Computed values

rhombohedral BaO3Ti, +2.25% strain applied along the [11-20] axis
functional: GGA-PBEsol
remark: without LO-TO splitting
highest Γ-point phonon frequency: 523 cm⁻¹
experimental value: unstrained BaO3Ti (R3m): highest zone-centre phonon = 522 cm⁻¹ (single crystal, Raman scattering)

IKO6Sr2 (R-3, no. 148), biaxially strained by -0.75% in the (11-20) plane
functional: DD-RSH-CAM
calculated bandgap energy: 7.13 eV